Simulation summary

Calculations on AgCu2Sn4 (space group No. 12) with HSE06 (remark: without LO-TO splitting) yield a top zone-centre optical mode of 162 cm-1.
With HSE06+D3, we obtain for Ge2S5Se3Sn2 (space group No. 156) (at 2 GPa) a volume of 21.3 A^3/atom.
With PBEsol, we obtain for Cu3Hf2Rh (space group No. 99) a volume of 15.1 A^3/atom.
Calculations on Hg3MgS2Se2 (space group No. 160) with PBEsol yield a formation energy from the elements of -0.46 eV/atom.
Calculations on PoSc (space group No. 194) with HSE06 yield a computed energy gap of 0.00 eV.
With MACE-MPA-0 (machine-learned potential), we obtain for Ga2Sc (space group No. 191) a volume of 17.9 A^3/atom. When Ga2Sc (Imma) is measured, the volume is 18.06 Å³/atom (diffraction).
Calculations on AgAl (space group No. 63) with SG4 yield a density of states within about 0.2 eV of the Fermi energy of 0.271 states/eV per atom and an average Fermi velocity of 10.68 10⁵ m/s.
Calculations on wurtzite MnTe (space group No. 186) (+2% biaxial strain in the (10-10) plane) with SevenNet-0 (machine-learned potential) (remark: not the ground state) yield a ΔE vs. the undeformed cell of 3.171 meV/atom and a ⟨σ_∥⟩ (tension positive) of 0.823 GPa.
With PBEsol, we obtain for Fe5Ni6Pd (space group No. 71) a theoretical density of 9.171 g/cm³, an average nearest-neighbor distance of 2.457 Å, a unit cell dimension a of 3.526 Å, a cell length b of 7.120 Å, a cell length c of 10.64 Å and a ⟨d⟩ from the Pd site to its 12 NNs of 2.545 Å.
Calculations on BaPbSn2O6 (space group Pmm2) (-1.5% biaxial strain in the (010) plane) with r2SCAN yield a volume of 13.7 A^3/atom.
With PBEsol, we obtain for C6HfSi4Ti (space group No. 8) an average electron effective mass of 0.35 m_e.
Calculations on AtLa3O4 (space group No. 123) with r2SCAN+rVV10 yield a median optical transition energy E_med of 7.508 eV.
With HSE06, we obtain for Ba3CaO8Sn2 (space group No. 164) a computed lowest direct bandgap of 4.590 eV.
Calculations on Ru3Pt2NiAl2 (space group P4/mmm) with r2SCAN yield a volume of 13.5 A^3/atom.
With MACE-MPA-0 (machine-learned potential), we obtain for B2Cr2Pd (space group No. 71) (remark: not the ground state) a formation energy from the elements of -0.10 eV/atom.
With BEEF-vdW, we obtain for AuBi4Pd5 (space group No. 71) (at 4 GPa) a volume of 21.5 A^3/atom.
Calculations on CuInSn (space group R-3m) with HSE06 yield a density of states within about 0.2 eV of the Fermi energy of 0.365 states/eV per atom.
Calculations on IrTaTi2 (space group No. 40) with MGGAC yield a density of states within about 0.2 eV of the Fermi energy of 0.918 states/eV per atom.
Calculations on PbGe7SeTe7 (space group Cm) (-1.5% uniaxial strain along [100]) with r2SCAN yield a unit cell dimension a of 14.91 Å, a cell length b of 4.216 Å, a cell length c of 14.62 Å, a theoretical density of 6.172 g/cm³, an average nearest-neighbor distance of 2.785 Å and a minimum distance from Pb to its nearest neighbors of 3.063 Å.
Calculations on Nb2GaSn3 (space group Fdd2) (on the lattice of Nb2Sn3Pb) with r2SCAN+rVV10 yield a computed energy gap of 0.00 eV.
With HSE03, we obtain for K4O4Th (space group No. 12) a volume of 21.1 A^3/atom.
With PET-OMat-S (machine-learned potential), we obtain for AgGaO2 (space group No. 33) (+3.6% shear strain between [001] and [010]) a ΔE vs. the undeformed cell of 1.136 meV/atom and a shearing stress (τ) of 0.709 GPa.
Calculations on TiRhCoCu (space group Pmmm) with PBEsol yield a net magnetization of 0.15 μB per atom.
Calculations on Cu12SnZn3 (space group No. 123) with PET-OMAD-S (machine-learned potential) yield a lowest q = 0 optical phonon frequency ν_opt (minus sign if imaginary) of 61.99 cm-1.